CSi5 (P3m1)
functional: DFT-PBE
volume: 17.0 Å³ per atom

ordered Si0.5Ge0.5 (R-3m), (11-20) plane strained biaxially by -1.5%
functional: GFN1-xTB (tight binding)
remark: without LO-TO splitting
highest zone-center phonon: 412 cm⁻¹
expt.: Si0.5Ge0.5 (diamond-type random alloy, Fd-3m): highest zone-centre phonon 490 cm⁻¹ (film, 300 K, Raman scattering)

tantalum pentoxide (Cmmm), uniaxial strain ∥ [010]: +2%
functional: DFT-PBEsol
volume: 13.7 Å³ per atom
expt.: unstrained Ta2O5 (Pmmm): volume 12.73 Å³/atom (diffraction)

WMoS3Se (Cm), -0.75% biaxial strain in the (100) plane
functional: PBE+D3(BJ)
volume: 17.7 Å³ per atom